DFT results

## HfSiS (P4/nmm)
PET-OMat-S (machine-learned potential) results
mean atomic volume: 16.7 A^3/atom
experimental value: volume 16.52 Å³/atom (diffraction)

## LiTi$_2$Te$_4$ (Fd$\bar{3}$m)
DFT (PBE) results
mean atomic volume: 27.7 A^3/atom

## ZrCoGe$_2$ (Pmc2$_1$)
PET-OMat-S (machine-learned potential) results
mean atomic volume: 16.5 A^3/atom

## Li5PS4Cl2 (Amm2), -1% biaxial strain in the (001) plane
r2SCAN meta-GGA results
mean atomic volume: 18.2 A^3/atom

## Sc$_4$In$_3$N$_7$ (C2/m), -2% uniaxial strain along [010]
SevenNet-l3i5 (machine-learned potential) results
mean atomic volume: 12.1 A^3/atom

## 2H-SiC (P6$_3$mc), +1% uniaxial strain along [0001]
MACE-MPA-0+D3(BJ) (machine-learned potential) results
mean atomic volume: 10.5 A^3/atom
experimental value: unstrained SiC (P63mc): volume 10.34 Å³/atom (diffraction)

## WMoS2Se2 (Pm)
PBE+D3(BJ) results
mean atomic volume: 18.6 A^3/atom

## CaCr$_2$PAs (I4mm)
MACE-MPA-0 (machine-learned potential) results
remark: doubtful: it relaxed to a cell whose proportions differ from the given one's by over 8%
mean atomic volume: 17.4 A^3/atom